Lattice constant c: theory against experiment

ZrVSi (P4/nmm): measured: 7.212 Å (PbFCl type) | calculated: GGA-PBE 7.236 Å; r²SCAN 7.232 Å
EuPdP (P63/mmc): measured: 8.112 Å (Ni2In type) | calculated: GGA-PBEsol 8.085 Å
K2NiF4-type Cs2CdCl4 (I4/mmm): measured: 16.88 Å (diffraction) | calculated: r²SCAN 17 Å
rutile FeF2 (P42/mnm): measured: 3.31 Å (rutile); 3.304 Å (rutile); 3.309 Å (tetragonal); 3.308 Å (rutile, single crystal, 298 K, single-crystal X-ray diffraction) | calculated: GGA-PBEsol 3.321 Å; HSE 3.313 Å; GGA-PBE 3.351 Å; PBE0 3.31 Å; r²SCANh 3.313 Å
Ca3Cu2Zn2P4 (P-3m1): measured: 14.604 Å (diffraction) | calculated: r²SCAN 14.68 Å; GGA-PBEsol 14.53 Å
BaZnPb (P63/mmc): measured: 9.722 Å (diffraction) | calculated: r²SCAN 9.866 Å
rutile-type VF2: measured: 3.237 Å (rutile); 3.24 Å (rutile, X-ray diffraction); 3.235 Å (rutile) | calculated: GGA-PBE 3.286 Å; GGA-PBEsol 3.238 Å
K6MnTe4 (P63mc): measured: 8.387 Å (diffraction) | calculated: r²SCAN 8.386 Å